Q: What does EAM (force field) give for the (0001) surface of WMo3 (space group R-3m) (4.6 Å film)?
A: The surface energy is 2.9 J/m².

Q: What does PBE give for ZrO$_2$ (space group Pca2$_1$)?
A: The calculated smallest direct gap is 3.996 eV.
As measured, ZrO2 (monoclinic, P21/c) has a smallest direct gap of 5.3 eV (electron energy loss spectroscopy).

Task: estimate the PBEsol result for a FeCoNi(100) slab (space group C2/m) (6.0 Å film).
Answer: mean distance to the nearest neighbour 2.444 Å, distance between the film's outermost nuclei 3.998 Å and shortest distance between two atoms 2.435 Å

Task: estimate the LDA result for Ge$_7$Si (space group R3).
Answer: density of states within about 0.4 eV of the Fermi level 0.198 states/eV per atom

Q: What does PBE+D3(BJ) give for I substituting for Se in 1T-PtSe2 (space group P-3m1) (1 in 18)?
A: The substitution energy is 0.6 eV.

Task: estimate the r2SCAN+D3(BJ) result for a 2D form of InTe (space group R3m) (2 layers).
Answer: calculated band gap 1.3 eV
As measured, InTe (P63/mmc) has a band gap of 2.1 eV (film, 1 layer, scanning tunnelling spectroscopy).

Task: estimate the PBEsol result for YSc$_3$AlN$_5$ (space group Cm).
Answer: density 4.695 g/cm³, mean distance to the nearest neighbour 2.159 Å, lattice constant a 10.47 Å, lattice constant b 3.154 Å, lattice constant c 7.804 Å and β of the conventional cell 118.3 °

Q: What does PBEsol give for a Hg$_2$SSe(11-20) slab (space group P3m1) (8.5 Å film)?
A: The electron affinity is 4.7 eV.

Task: estimate the HSE06 result for a SrLi$_4$CTe(11-20) slab (space group R3m) (4.3 Å film) (remark: doubtful: the cells may differ in a second way, such as a distortion that only some of them made, so their differences needn't come from the stated change).
Answer: ionization energy 3.3 eV

Q: What does SevenNet-l3i5 (machine-learned potential) give for Sr$_2$ZrTiO$_6$ (space group Pmm2)?
A: The volume is 14 Å³ per atom.

Q: What does PBE give for Ru-site Co ($\mathrm{Co_{Ru}}$) in RuAsP (space group Pmn2$_1$) (1 in 8)?
A: The lattice constant a is 2.953 Å, the lattice constant b is 5.293 Å, the lattice constant c is 6.046 Å, the mean distance from the doped site to its 6 nearest neighbours is 2.371 Å and the change in volume per atom is -1.004 %.

Q: What does LDA give for neutral interstitial Se ($\mathrm{Se_{i}}$) in 1T-TiSe$_2$ (27-atom cell)?
A: The density of states within about 0.4 eV of the Fermi level is 0.417 states/eV per atom.

Q: What does PBEsol give for a RuCoCuAl$_3$(010) slab (space group Amm2) (6.2 Å film)?
A: The calculated band gap is 0.0 eV.

Q: What does r2SCAN give for neutral Ga on the B site ($\mathrm{Ga_{B}}$) (site 2 of 5) in Lu$_2$AlGaB$_8$ (space group Amm2) (24-atom cell)?
A: The density of states within about 0.4 eV of the Fermi level is 0.131 states/eV per atom.

Q: What does MACE-MPA-0 (machine-learned potential) give for LiAlO$_2$ (space group P4/mmm)?
A: The bulk modulus is 188 GPa.

Q: What does PET-OMat-S (machine-learned potential) give for W-site Bi ($\mathrm{Bi_{W}}$) in Ta$_2$WMo$_2$C$_5$ (space group P3m1) (1 in 4)?
A: The substitution energy is 7.7 eV.